Computed values

compound	symmetry	system	method	remark	result	lab value
zinc-blende indium phosphide	#216	-	HSE06 hybrid DFT	-	computed minimum direct energy gap 1.205 eV	band gap 1.34 eV (cubic, 293 K)
CsRbZrCl6	F-43m	-	SevenNet-l3i5 (machine-learned potential)	-	formation energy per atom -2.0 eV per atom	-
Sr3Hf2ZrO9	#123	(001) plane strained biaxially by -1.5%	DFT (PBEsol)	-	harmonic average of the effective mass of holes over crystal directions 1.235 mₑ; E_strain 8.744 meV atom⁻¹; average in-plane stress (tensile positive) -6.676 GPa	-
ZrTiSnSe6	-	sheet, +1.2% biaxial strain in its plane	r2SCAN meta-GGA	-	E_strain 2.908 meV atom⁻¹; average in-plane stress (tensile positive) 0.932 N/m	-
antifluorite rubidium selenide	#225	(110) plane strained biaxially by +1.6%	r2SCAN+D3(BJ)-ATM	without LO-TO splitting	top zone-centre optical mode 104 cm^-1	-
FePdCo2	#139	+2.4% equibiaxial strain in (001), other strain components zero	DFT-LDA	-	computed band gap E_g 0.0 eV	-
zinc-blende CdTe	F-43m	+1.2% biaxial strain in the (001) plane	GW (G0W0@LDA)	-	computed minimum direct energy gap 1.063 eV	unstrained CdTe (sphalerite, F-43m): band gap 1.5 eV (at Γ)
HfZr3C3N	#160	(11-20) plane strained biaxially by +0.8%	DFT (PBEsol)	-	V/N 13 Å3/atom	-
TaNb2AsO10	#38	-	optB88-vdW	doubtful	electron band mass 2.99 mₑ	-
K2AuFeH6	#123	-	DFT (PBEsol)	-	formation energy per atom -0.1 eV per atom	-
Mg4ZrSnO8	#10	(001) plane strained biaxially by +3%	rev-vdW-DF2	-	computed band gap E_g 3.2 eV	-
Sr2HfTiO6	#38	-	DFT (PBE)	doubtful	electron band mass 2.06 mₑ	-
Hf2GeSiO8	Cmm2	-	DFT (PBE)	-	electron band mass 0.53 mₑ	-
Mn2AuIn	#123	-	DFT (PBEsol)	-	density of states N(E) averaged over approximately E_F ± 0.4 eV 0.567 states/eV per atom; largest local spin magnetic moment μ_spin 3.506 Bohr magnetons	-
Cd4SeTe3	P3m1	-2% biaxial strain in the (0001) plane	MACE-MPA-0 (machine-learned potential)	-	E_strain 5.980 meV atom⁻¹; average in-plane stress (tensile positive) -1.395 GPa	-
ZrAgGe	#139	ε_[110] = +1%, uniaxial	DFT (PBE)	-	density of states N(E) averaged over approximately E_F ± 0.2 eV 0.287 states/eV per atom	-
L12 Pd3Fe	-	-	SevenNet-0 (machine-learned potential)	-	V/N 15 Å3/atom	-
Mo2S3Se	-	freestanding sheet	DFT-LDA	doubtful	ionization potential 5.8 eV	-
HgMg3S2Se2	#25	-	PET-MAD-S 1.6+D3(BJ) (machine-learned potential)	-	V/N 25 Å3/atom	-
TiCo2Ni	#123	(100) plane strained biaxially by +1.6%	r2SCAN meta-GGA	doubtful	density of states N(E) averaged over approximately E_F ± 0.2 eV 0.571 states/eV per atom; Fermi-surface average of v_F 2.983 10⁵ m/s; near-E_F spin polarization -86.65 %; largest local spin magnetic moment μ_spin 1.310 Bohr magnetons	-
Y3GaP4	#221	-	DFT (PBEsol)	-	bulk modulus K 86 GPa	-
AlCu	#123	(001) plane strained biaxially by +0.75%	DFT (PBEsol)	-	density of states N(E) averaged over approximately E_F ± 0.2 eV 0.313 states/eV per atom; Fermi-surface average of v_F 9.121 10⁵ m/s; E_strain 0.740 meV atom⁻¹; average in-plane stress (tensile positive) 1.134 GPa	-
CsCaI2Br	Pmmm	+2% biaxial strain in the (001) plane	DFT-LDA	-	V/N 38 Å3/atom	-
Pb2SSe	-	freestanding sheet	rev-vdW-DF2	doubtful: the k-points may have missed a band edge, or a crossing of bands	computed minimum direct energy gap 0.988 eV	-
CuGaAl	#216	-	optB86b-vdW	-	density of states N(E) averaged over approximately E_F ± 0.2 eV 0.292 states/eV per atom; Fermi-surface average of v_F 11.56 10⁵ m/s	-
NbSnS4	-	freestanding sheet	DFT (PBE)	-	density of states N(E) averaged over approximately E_F ± 0.2 eV 0.456 states/eV per atom	-
YBCO (YBa2Cu3O7)	-	+1% biaxial strain in the (001) plane	PET-MAD-S 1.6 (machine-learned potential)	-	V/N 13 Å3/atom	unstrained YBa2Cu3O7 (Pmmm): volume 13.24 Å³/atom (diffraction)
ZrSb2O	#65	-	DFT (PBEsol)	-	mass per unit volume 6.181 g/cc; avg. NN distance r_NN 2.565 Å; lattice parameter a 5.830 Å; lattice parameter b 5.862 Å; cell length c 11.03 Å; mean distance d_avg of the 7 nearest atoms from the Sb site 3.045 Å	-
NaTi2CAs	P4mm	-	MACE-MPA-0 (machine-learned potential)	-	V/N 20 Å3/atom	-
PdFe	Pm-3m	-	EAM (force field)	not the ground state; without LO-TO splitting	top zone-centre optical mode 226 cm^-1	-
MgZnO2	#160	(10-10) plane strained biaxially by -0.75%	DFT (PBEsol)	-	softest optical mode frequency at q = 0 (negative if unstable) 113.3 cm^-1	-
ZrIrSi	#62	-	optB88-vdW	-	density of states N(E) averaged over approximately E_F ± 0.4 eV 0.558 states/eV per atom	-